Formula; Symmetry; System; measured; Functional; Remark; Result
Hf₃NbS₈; P3̄m1, No. 164; -; -; rVV10; -; formation energy -1.53 eV per atom
La₂GaFeO₆; R3̄, No. 148; -; -; PBEsol+DMFT; not the ground state; theoretical band gap 3.50 eV
SbAsTeSe₂; Cm, No. 8; -; -; DFT (LDA); -; volume 26.0 Å³ per atom
ZrRuAl₂; Cmcm, No. 63; -; -; DFT (r2SCAN); -; "density 6.027 g/cm³; mean distance to the nearest neighbour 2.559 Å; lattice constant a 4.207 Å; lattice constant b 9.596 Å; lattice constant c 6.722 Å; mean distance from the Ru site to its 9 nearest neighbours 2.661 Å"
Rh₃Ag₂Sb; P3̄m1, No. 164; -2.4% biaxial strain in the (0001) plane; -; DFT-PBEsol; -; theoretical band gap 0.00 eV
Cu₂InO₄; I4₁/a, No. 88; -; -; optB88-vdW; doubtful: it includes the strain energy of another functional's geometry; formation energy -1.11 eV per atom
hexagonal germanium oxide; -; -1.6% uniaxial strain along [1-100]; unstrained GeO2 (P3121): highest zone-centre phonon = 960 cm⁻¹ (Raman); DFT-PBEsol; without LO-TO splitting; highest zone-center phonon 902 cm⁻¹
Mg4ScAg; P4/mmm; -; -; DFT (r2SCAN); -; density of states within about 0.2 eV of the Fermi level 0.611 states/eV per atom
GaAl₆P₄As₃; R3m, No. 160; +1% biaxial strain in the (11-20) plane; -; DFT-PBEsol; -; "energy relative to the unstrained cell 2.174 meV/atom; mean in-plane stress, positive in tension 1.615 GPa"
ordered In₀.₂₅Al₀.₇₅As; P3m1, No. 156; -; -; RS-DDH; -; theoretical band gap 1.69 eV
Mg2Ge3O8; C2/m; -; -; rigid-ion Morse (force field); -; volume 10.6 Å³ per atom
YSn₃Sb₄; Pm3̄m, No. 221; -; -; DFT (r2SCAN); -; volume 29.8 Å³ per atom
Ba2Y2LiAg3; I4mm; -; -; DFT (r2SCAN); -; density of states within about 0.2 eV of the Fermi level 0.882 states/eV per atom
Sc₂InGaO₆; P3̄m1, No. 164; -; -; DFT-PBEsol; -; formation energy -2.53 eV per atom
CdSiSb2; I-42d; -; -; PET-OMat-S (machine-learned potential); -; "lowest optical phonon at the zone centre (negative if imaginary) 26.10 cm⁻¹; mean lattice thermal conductivity at 300 K 3.629 W/(m K); lattice thermal conductivity across the c axis at 300 K 3.799 W/(m K); lattice thermal conductivity along the c axis at 300 K 3.290 W/(m K); mean lattice thermal conductivity at 300 K with a single isotope of each element 3.684 W/(m K)"
ecandrewsite (zinc metatitanate); -; -; band gap = 3.1 eV; DD-RSH-CAM; -; theoretical smallest direct gap 6.098 eV